KBrI2 in P63/mmc by GGA-PBEsol (remark: doubtful) → directionally averaged hole effective mass (harmonic mean) 1.686 m0
KIn3F4 in Pm by MS0 → formation enthalpy -1.90 eV/atom
ilmenite-type ZnSnO3 in R-3, uniaxial strain ∥ [0001]: +2.4% by HSE → calculated minimum direct band gap 3.426 eV, strain energy E_s 3.758 meV per atom, σ (uniaxial, tension positive) 4.409 GPa; vs expt.: unstrained ZnSnO3 (R-3): optical gap 3.7 eV (at an unstated temperature, by optical absorption)
Al2B3As3Sb2 in Imm2, under 16 GPa pressure by HSE12s → DOS near E_F (about ±0.2 eV) 0.155 states/eV per atom
ordered Mg0.5Hg0.5Te in Pmn21, under 2 GPa pressure by HSE → lowest zone-center optical phonon frequency (negative if imaginary) 21.22 cm^-1
Li2O in Fm-3m, +4.5% uniaxial strain along [001] by PBEsol+D3(BJ) → average volume per atom 8.1 Å³/atom; vs expt.: unstrained Li2O (Fm-3m): volume 8.26 Å³/atom (diffraction)
D019 Ti3Ga by MACE-MPA-0 (machine-learned potential) → average volume per atom 16.4 Å³/atom; vs expt.: volume 16.54 Å³/atom (diffraction)
ordered Hf0.5Zr1.5Ni in P4mm by DFT-LDA → DOS near E_F (about ±0.2 eV) 0.911 states/eV per atom
BiFeO3 in Pm by r²SCAN (remark: not the ground state; without LO-TO splitting) → highest optical phonon frequency at Γ 651 cm^-1; vs expt.: BiFeO3 (R3c): highest zone-centre phonon 598.84 cm⁻¹ (E mode, highest Raman-active mode)
KNa2Au3P2 in R-3m by GGA-PBEsol (remark: doubtful: the gap is so narrow that the bands may be inverted) → electron effective mass 0.22 m0
triclinic CuWO4 in P-1 by GGA-PBEsol (remark: not the ground state) → calculated band-gap energy 0.00 eV; vs expt.: band gap 2.3 eV (triclinic, wolframite-related, 300 K, optical absorption)
CuTlO2 in R-3m by GGA-PBEsol → lowest zone-center optical phonon frequency (negative if imaginary) 107.3 cm^-1
Mg2YSi2 in I4/mmm by GGA-PBEsol → average volume per atom 19.7 Å³/atom
L12 Fe3Ge, (001) in-plane biaxial strain of -1.6% by r²SCAN → DOS near E_F (about ±0.2 eV) 0.406 states/eV per atom, average electron speed at the Fermi level 5.196 10⁵ m/s, spin polarization P close to the Fermi level 6.26 %, highest spin moment of any atom 2.730 μ_B, strain energy E_s 3.895 meV per atom, mean in-plane stress σ_∥ (positive = tensile) -3.217 GPa; vs expt.: unstrained Fe3Ge (Pm-3m): ordered moment 2.2 μB (for Fe, by magnetisation measurements)
tetragonal BaMoO4, (001) in-plane biaxial strain of -0.75% by r²SCAN → average volume per atom 16.6 Å³/atom; vs expt.: unstrained BaMoO4 (I41/a): volume 16.67 Å³/atom (298 K, diffraction)
Ti2SnSSe5 in P3m1 by r2SCAN+D3(BJ) → average volume per atom 23.0 Å³/atom
AlB2N2P in I-4m2 by sX-LDA → calculated band-gap energy 1.72 eV
Ta2RhNiCu2Al2 in P-4m2, constrained to the Hf2RhNiCu2Al2 lattice by r2SCAN+rVV10 → DOS near E_F (about ±0.2 eV) 0.317 states/eV per atom
Ca2Al2S2Se3 in P-3m1 by MGGAC → calculated minimum direct band gap 2.660 eV
Au3NbSe2STe in Cm by HSE → formation enthalpy -0.42 eV/atom
Ta2TiVSi4 in Pmm2 by r2SCAN+SOC → DOS near E_F (about ±0.2 eV) 0.426 states/eV per atom
RbMgBiCl6 in P312 by GGA-PBEsol → lowest zone-center optical phonon frequency (negative if imaginary) 32.47 cm^-1, ⟨ε_∞⟩ 2.966, orientationally averaged refractive index in the long-wavelength limit 1.722, birefringence Δn (n_e − n_o) -0.156
CoB in Cmcm, +2.25% shear strain between [010] and [100] by DFT-LDA → DOS near E_F (about ±0.2 eV) 0.353 states/eV per atom, average electron speed at the Fermi level 3.207 10⁵ m/s
ordered Sn0.25Si0.25Ge0.5 in P-4m2 by HISS → calculated band-gap energy 0.88 eV
RbMoTeO6 in P312, -1% uniaxial strain along [0001] by PET-OMat-S (machine-learned potential) → average volume per atom 17.5 Å³/atom
AuInS2 in Pmn21 by PET-OMAD-S (machine-learned potential) → average volume per atom 24.3 Å³/atom
ordered Hg0.75Zn0.25Te in Pm by r²SCAN → formation enthalpy -0.27 eV/atom
Ba2Se3 in I41md by DFT-LDA → formation enthalpy -1.64 eV/atom
LaAgMg5 in P4/mmm by PET-OMAD-S (machine-learned potential) → Voigt–Reuss–Hill shear modulus 20.16 GPa, aggregate Young's modulus Y (VRH) 51.52 GPa, stiffness matrix element C11 58.92 GPa, stiffness matrix element C12 27.81 GPa, stiffness matrix element C13 26.79 GPa, stiffness matrix element C33 67.71 GPa
CdIn4Sb4S in R3m by HSE → formation enthalpy -0.30 eV/atom
LaNb2Ru3 in P4/mmm by r2SCAN+SOC → DOS near E_F (about ±0.2 eV) 0.612 states/eV per atom
TiSnS2Se2 in P1 by r²SCAN → DOS near E_F (about ±0.4 eV) 0.215 states/eV per atom